Calculated properties

1. FeCoB2 in P21/m, -2% biaxial strain in the (100) plane: PET-OMat-S (machine-learned potential) strain energy 10.28 meV per atom, avg. in-plane stress (+ = tension) -10.69 GPa
2. K2AgF4 in I4/mmm, -1.5% biaxial strain in the (110) plane: r²SCAN density of electronic states g(E) within roughly 0.2 eV on either side of the Fermi level 0.381 states/eV per atom, strain energy 1.593 meV per atom, avg. in-plane stress (+ = tension) -0.757 GPa
3. ScGaN2 in R-3m: LDA (VWN) (remark: doubtful: it includes the strain energy of another functional's geometry) ΔE relative to the P4/mmm configuration -65.97 meV per atom
4. cubic perovskite cesium lead tribromide: GW (G0W0 from PBE) calculated Eg^dir 2.422 eV
5. Hf2S2SeTe in P3m1: HSE03 calculated energy band gap 0.00 eV
6. Al3Ni2 in R-3m: PBE density of electronic states g(E) within roughly 0.2 eV on either side of the Fermi level 0.630 states/eV per atom
7. GeBi2Te4, 2D sheet: revPBE calculated Eg^dir 0.570 eV
8. NiSbTe4 in P2/m, -0.8% biaxial strain in the (010) plane: PBE+D3(BJ) largest Sb–ligand distance in the first coordination shell 3.007 Å, ε⊥ (normal to the (010) plane) 0.627 %
9. Ni5Au3 in I4/mmm: PBE volume per atom 13.6 Å³ per atom
10. rhombohedral potassium niobium oxide in R3m: B3LYP calculated Eg^dir 5.064 eV
11. skutterudite iridium triantimonide: WC (remark: doubtful: the gap is so narrow that the bands may be crossed or inverted) calculated Eg^dir 0.112 eV
12. Sn2Al in I4/mmm: PBE cell length a 3.389 Å, unit-cell edge length c 12.66 Å, volumetric mass density 6.037 g cm⁻³, average nearest-neighbour interatomic distance 3.057 Å
13. SrCaRu2O6 in Imm2, -1% uniaxial strain along [100]: PBEsol calculated energy band gap 0.00 eV
14. Ni8CN in P4/mmm, spins alternating (100) planes: PBE density of electronic states g(E) within roughly 0.2 eV on either side of the Fermi level 1.557 states/eV per atom, largest on-site spin moment 0.664 Bohr magnetons, E − E(FM start) 0.00 meV per Ni atom
15. Ag5CuSn2 in Pm, +0.5% uniaxial strain along [100]: PBE density of electronic states g(E) within roughly 0.2 eV on either side of the Fermi level 0.262 states/eV per atom
16. YGaAl2N4 in P3m1, -2% uniaxial strain along [0001]: PBE cell length a 3.313 Å, unit-cell edge length c 10.59 Å, volumetric mass density 4.432 g cm⁻³, average nearest-neighbour interatomic distance 1.947 Å, distance from yttrium to the closest atom in its first coordination shell 2.123 Å, largest Y–ligand distance in the first coordination shell 2.324 Å
17. TaWCo6 in P-6m2, no spin: MS2 volume per atom 11.3 Å³ per atom
18. K2Au2I3Cl3 in Fmm2: PBE calculated Eg^dir 0.534 eV
19. TaCuS2 in P63mc, -1.5% biaxial strain in the (0001) plane: PET-OMAD-S (machine-learned potential) strain energy 4.287 meV per atom, avg. in-plane stress (+ = tension) -2.856 GPa
20. GeInSbTe4, 2D sheet: PBEsol (remark: doubtful: it includes the strain energy of another functional's geometry) ΔEf -0.13 eV/atom
21. CoIn3 in P42/mnm: PBE volume per atom 21.1 Å³ per atom; vs lab value: volume = 20.70 Å³/atom (diffraction)
22. HfAsI in P3m1: GLLB-SC electron effective mass m* 0.49 m_0
23. InAl2Bi3 in P3m1: PBE single-crystal elastic constant C44 17.08 GPa, Poisson's ratio (Hill) 0.281, isotropic aggregate VP 3.134 km/s, polycrystalline transverse sound velocity 1.728 km/s, elastic Debye temperature θD 174.3 K
24. ordered MoS1.5Se0.5 in P3m1, +3.6% uniaxial strain along [1-100], other dimensions held: HSE06@PBE calculated energy band gap 1.05 eV; vs lab value: MoS1.5Se0.5 (alloy, P63/mmc): optical gap = 1.79 eV (1 layer, photoluminescence)